DFT results

- carborundum (space group Cmc21): r2SCAN enthalpy of formation -0.25 eV per atom [experiment: SiC (F-43m): formation enthalpy = -73.1 kJ/mol (give or take 0.033, at 298 K)]